Ba2Ag3Ga [Pmm2]
functional: HSE12
remark: without LO-TO splitting
highest-frequency Γ mode without LO–TO splitting: 158 cm-1

zinc blende mercury(II) selenide
functional: DFT-r2SCAN
remark: without LO-TO splitting
highest-frequency Γ mode without LO–TO splitting: 115 cm-1
lab value: highest zone-centre phonon 132 cm⁻¹ (far-infrared reflectivity)

ZnPbCd2STe3 [Amm2, No. 38]
functional: DFT-PBEsol
remark: without LO-TO splitting
highest-frequency Γ mode without LO–TO splitting: 201 cm-1

GaPdNb [P-6m2, No. 187]
functional: DFT-HSE06
remark: without LO-TO splitting
highest-frequency Γ mode without LO–TO splitting: 244 cm-1

InHg2CuSe4 [I-4, No. 82]
functional: DFT-PBEsol
remark: without LO-TO splitting
highest-frequency Γ mode without LO–TO splitting: 209 cm-1

PbGe2Si2 [Imm2, No. 44]
functional: DFT-r2SCAN
remark: without LO-TO splitting
highest-frequency Γ mode without LO–TO splitting: 435 cm-1

Cu2ScMg [Fm-3m, No. 225], +1% biaxial strain in the (111) plane
functional: DFT-PBEsol
remark: without LO-TO splitting
highest-frequency Γ mode without LO–TO splitting: 278 cm-1

RhTa3 [Fm-3m, No. 225]
functional: DFT-HSE06
remark: without LO-TO splitting
highest-frequency Γ mode without LO–TO splitting: 198 cm-1